1. InGa2P2As (Imm2): DFT-HSE06 theoretical direct band gap 1.531 eV
2. PdCuAl2 (Fm-3m): DFT (LDA) (remark: without LO-TO splitting) highest Γ-point phonon frequency 292 cm-1
3. CoMn$_{3}$Ni$_{4}$ (P4/mmm), +2.4% uniaxial strain parallel to [110]: PBEsol+SOC (remark: not the ground state) DOS near E$_{F}$ (about ±0.2 eV) 1.359 states/eV per atom, maximum local spin moment 1.737 Bohr magnetons, maximum absolute m$_{orb}$ over all atomic sites 0.080 Bohr magnetons
4. Al$_{2}$AsPSe$_{8}$ (P1), lattice parameters set to Sc$_{2}$AsPSe$_{8}$ values: rVV10 (remark: without LO-TO splitting) highest Γ-point phonon frequency 389 cm-1
5. Zr$_{2}$Sn (I4/mmm): HISS single-crystal elastic constant C13 74.68 GPa, single-crystal elastic constant C33 191.1 GPa, single-crystal elastic constant C44 89.50 GPa, polycrystalline Poisson's ratio ν (Hill average) 0.256
6. ZnInAlSe$_{3}$Te (P1): DFT-r2SCAN formation energy per atom -0.78 eV atom⁻¹
7. VP$_{4}$ (C2/c), -2.4% (100) biaxial strain: PET-OMat-S (machine-learned potential) lowest zone-center optical phonon frequency (negative if imaginary) 156.0 cm-1
8. ordered Rb$_{0.5}$Li$_{0.5}$Br (Immm): r2SCAN+D3(BJ)-ATM lowest zone-center optical phonon frequency (negative if imaginary) 30.56 cm-1, ε$_{∞}$ (isotropic average) 2.635, static refractive index n(0) averaged over directions 1.623
9. N$_{2}$O (Pnma), 2 GPa: GW (G0W0@PBEsol) theoretical band-gap energy 10.09 eV
10. Ga3AlP2Bi2 (R3m): SG4 mean atomic volume 25.4 Å³/atom
11. VMoAs2 (P-3m1): DFT-PBEsol single-crystal elastic constant C13 149.8 GPa, single-crystal elastic constant C33 360.4 GPa, single-crystal elastic constant C44 202.4 GPa, isotropically averaged Drude plasma energy 3.711 eV, ħω_p,ab 3.524 eV, ω$_{p}$ ∥ c 4.059 eV
12. SrRu$_{2}$O$_{6}$ (P$\bar{3}$1m), +1.6% (10$\bar{1}$0) biaxial strain, out-of-plane dimension fixed: PET-MAD-S 1.6 (machine-learned potential) lowest zone-center optical phonon frequency (negative if imaginary) 109.0 cm-1
13. open-framework Si (Si24), +1% (010) biaxial strain: DFT-PBEsol elastic strain energy 2.184 meV/atom, half-trace of the in-plane stress tensor (compression negative) 1.649 GPa
14. Zr$_{3}$SeTe$_{5}$ (P3m1), -1.6% (0001) biaxial strain: HSE06+D3(BJ) mean atomic volume 26.4 Å³/atom
15. D019 WCo$_{3}$ (P6$_{3}$/mmc), -1% uniaxial strain parallel to [0001]: r2SCAN+rVV10 DOS near E$_{F}$ (about ±0.2 eV) 0.618 states/eV per atom, electron spin polarization in an energy window around E$_{F}$ 17.20 %, maximum local spin moment 0.623 Bohr magnetons, elastic strain energy 1.384 meV/atom, stress along the uniaxial loading direction (positive for tension) -3.591 GPa
16. Heusler Co$_{2}$FeSi, -3.6% uniaxial strain parallel to [001]: OFR2 mean atomic volume 10.6 Å³/atom
17. Ga$_{4}$NPAs$_{2}$ (P$\bar{4}$m2): DFT-r2SCAN lowest zone-center optical phonon frequency (negative if imaginary) 73.15 cm-1, isotropic average of the lattice thermal conductivity tensor at 300 K 14.46 W/(m·K), 300 K lattice thermal conductivity (LTC) transverse to the c axis 15.12 W/(m·K), c-axis phonon thermal conductivity κ$_{ph}$ at T = 300 K 13.13 W/(m·K), Tr(κ$_{L}$)/3 at 300 K with zero isotopic mass variance 14.63 W/(m·K)
18. ordered GaAs$_{0.2}$Sb$_{0.8}$ (I$\bar{4}$m2): DFT-PBEsol mean atomic volume 27.3 Å³/atom
19. Pb2CrO4 (I4/mmm): DFT (LDA) DOS near E$_{F}$ (about ±0.2 eV) 0.410 states/eV per atom, electron spin polarization in an energy window around E$_{F}$ 90.80 %, maximum local spin moment 1.769 Bohr magnetons
20. BaZnBiBr (R-3m): DFT-r2SCAN mean atomic volume 34.9 Å³/atom
21. alpha-ThSiO$_{4}$: DFT-r2SCAN unit-cell parameter a 7.148 Å, lattice parameter c 6.335 Å, ρ 6.652 g/cm3, average nearest-neighbor distance 1.761 Å, average distance d$_{avg}$ from Th to the 8 nearest atoms 2.421 Å [experiment: a = 7.143, c = 6.327 Å (thorite (zircon type), 298 K, X-ray diffraction), density = 6.63 g/cm³ (α, zircon type (thorite), grown from tungstate melt)]
22. ordered AlP$_{0.25}$As$_{0.75}$ (Pmm2), -4.5% uniaxial strain parallel to [001]: WC theoretical band-gap energy 0.96 eV
23. CdInPSe (R3m): GAM elastic-constant Debye temperature T$_{D}$ 238.6 K
24. Sn2Ge2SSe3 (R3m), +1.5% uniaxial strain along [11-20]: DFT-PBEsol (remark: doubtful: it relaxed to a cell whose proportions differ from the given one's by over 8%; without LO-TO splitting) highest Γ-point phonon frequency 216 cm-1
25. Cs2RuBrCl5 (I4mm): MACE-MPA-0 (machine-learned potential) transverse acoustic velocity v$_{T}$ in polycrystalline form 1.126 km s⁻¹, elastic-constant Debye temperature T$_{D}$ 114.9 K
26. Ga2SeTe2 (Cc), -0.5% biaxial strain in the (010) plane: GW (G0W0@r2SCAN) theoretical direct band gap 2.196 eV [experiment: unstrained Ga2SeTe2 (defect zincblende with ordered vacancy planes, F-43m): band gap = 1.22 eV (optical transmission and reflectance)]
27. FeB-type HfSi: DFT-PBEsol ρ(300 K) 17.8 micro-ohm cm
28. As$_{2}$Se$_{3}$ (C2/m): HSE12 theoretical direct band gap 1.295 eV [experiment: As2Se3 (phase not stated): smallest direct gap = 2.0 eV (single crystal, 300 K, optical absorption)]
29. MgTiSe$_{3}$ (R$\bar{3}$): DFT-r2SCAN theoretical direct band gap 0.909 eV
30. ordered Ba$_{0.5}$Ca$_{0.5}$Ge$_{2}$O$_{5}$ (P1): DFT-r2SCAN lowest zone-center optical phonon frequency (negative if imaginary) 75.84 cm-1, ε$_{∞}$ (isotropic average) 3.680, static refractive index n(0) averaged over directions 1.918
31. AuAsTe$_{4}$ (C2/m), +1.5% uniaxial strain parallel to [100]: WC mean atomic volume 27.0 Å³/atom
32. rocksalt KF, -1.6% (111) biaxial strain: DFT-r2SCAN lowest zone-center optical phonon frequency (negative if imaginary) 203.5 cm-1